Simulation summary

When a two-dimensional (2D) nanosheet of Ga6Te5Se in Cm (number of layers: 1) is calculated with TASK (remark: doubtful), the electron affinity (EA) is 2.9 eV. When gallium at the cadmium position (site 3 of 3) in CuCd6InO8 in P-42m (site fraction 1/12) is calculated with N12 (remark: doubtful: it includes the strain energy of another functional's geometry), the substitutional energy is -2.5 eV. When the (100) face of YCuOSe in P4/nmm (9.6 Å thick) is calculated with hybrid DFT (HSE06), the surface formation energy is 0.9 J/m2. We ran DFT (r2SCAN) on Ti2W4CN5 in P3m1 and found that its a is 2.879 Å and its c-axis length is 16.87 Å. We ran DFT (PBEsol) on Hg3STe2 in Cm and found that its volume is 31 A^3/atom. When gold at the palladium position in Fe12PtPd3 in Im-3m (site fraction 1/6) is calculated with PET-OMat-S (machine-learned potential), the substitutional energy is 0.3 eV. When a neutral Si vacancy in MoNi2Si2 in P4/mbm (30-atom cell, from the pure elements) is calculated with DFT (r2SCAN), the energy of formation is 2.3 eV. When the (010) face of OI-hafnium(IV) oxide (10.0 Å thick) is calculated with HISS+SOC, the theoretical Eg (direct) is 6.170 eV. Experiment gives bulk HfO2 (monoclinic, P21/c) a smallest direct gap of 5.61 eV (powder, 300 K, diffuse reflectance). We ran DFT (LDA) on the (100) face of Hg3ZnSe4 in I-42m (9.0 Å thick) and found that its E_vac − E_VBM is 5.8 eV. When selenium at the tellurium position in stannite Cu2CdSnTe4 (site fraction 1/16) is calculated with DFT (LDA) (remark: doubtful: it includes the strain energy of another functional's geometry), the substitutional energy is -0.3 eV. We ran PET-OMAD-S (machine-learned potential) on arsenic at the copper position in cubic tricopper nitride (site fraction 1/24) and found that its substitutional energy is 2.1 eV. When a neutral aluminum vacancy defect (site 5 of 5) in Ga2Al5P4As3 in P1 (supercell size: 28 atoms) is calculated with DD-RSH-CAM, the theoretical max. energy gap near EF is 1.419 eV and the theoretical HOMO-LUMO gap is 0.000 eV.